Simulation summary

ordered Ga0.2Al0.8SbO4 in Cmmm, No. 65
functional: r2SCAN meta-GGA
energy of formation: -2.20 eV/atom

cesium scandium tin oxide CsScSn2O6 in Immm, No. 71
functional: r2SCAN+rVV10
energy of formation: -2.38 eV/atom

ordered Ge0.5Si0.5O2 in P-421m, No. 113
functional: HSE06 hybrid DFT
energy of formation: -2.20 eV/atom

Y-Sn compound YSn2 in Cmcm, No. 63
functional: r2SCAN meta-GGA
energy of formation: -0.64 eV/atom
experiment: formation enthalpy -194.5 kJ/mol (direct isoperibol calorimetry)

CuCl-IV
functional: r2SCAN+rVV10
energy of formation: -0.57 eV/atom
experiment: CuCl (F-43m): formation enthalpy -137.2 kJ/mol

lead mercury iodide PbHg2I6 in P1, No. 1
functional: r2SCAN+rVV10
energy of formation: -0.45 eV/atom

praseodymium iridium boride PrIr2B2 in Fddd, No. 70
functional: r2SCAN meta-GGA
energy of formation: -0.83 eV/atom

zirconium cobalt hydride ZrCoH3 in Cmcm, No. 63
functional: r2SCAN meta-GGA
energy of formation: -0.44 eV/atom

Cs2GeI3Br in Cmc21, No. 36
functional: r2SCAN+rVV10
energy of formation: -1.25 eV/atom

titanium gold oxide Ti3AuO in Pm-3m, No. 221
functional: r2SCAN+rVV10
energy of formation: -1.45 eV/atom

Er2Pd6B in Fm-3m
functional: r2SCAN meta-GGA
energy of formation: -0.89 eV/atom

Pb2GeS4 in P21/c, No. 14
functional: r2SCAN+rVV10
energy of formation: -0.59 eV/atom

Ba3CoC3N3 in R-3c, No. 167
functional: r2SCAN meta-GGA
energy of formation: -0.65 eV/atom

yttrium aluminum silicide YAlSi in Cmcm, No. 63
functional: r2SCAN+rVV10
energy of formation: -0.69 eV/atom

Ti4C3N in Cmmm, No. 65
functional: r2SCAN meta-GGA
energy of formation: -1.25 eV/atom

magnesium scandium telluride MgScTe2 in P-3m1, No. 164
functional: r2SCAN meta-GGA
energy of formation: -1.14 eV/atom

LiLa2Ru in Fm-3m
functional: r2SCAN meta-GGA
energy of formation: -0.11 eV/atom

HfClF3 in Cmcm, No. 63
functional: rev-vdW-DF2
energy of formation: -3.33 eV/atom

Lu-Hg compound LuHg2 in I4/mmm, No. 139
functional: r2SCAN meta-GGA
energy of formation: -0.34 eV/atom

fluorite-type CoF2
functional: r2SCAN+U
energy of formation: -2.33 eV/atom
experiment: CoF2 (P42/mnm): formation enthalpy -692 kJ/mol (single crystal, 298 K)

Sc8B2C3 in R-3m, No. 166
functional: r2SCAN meta-GGA
energy of formation: -0.57 eV/atom

Na2Te4O11 in Imm2, No. 44
functional: r2SCAN meta-GGA
energy of formation: -1.19 eV/atom

SrSbO3 in P21/c, No. 14
functional: r2SCAN meta-GGA
energy of formation: -2.20 eV/atom

Zr-Nb-Ga compound Zr3Nb2Ga3 in P63/mcm, No. 193
functional: DFT (PBEsol)
energy of formation: -0.54 eV/atom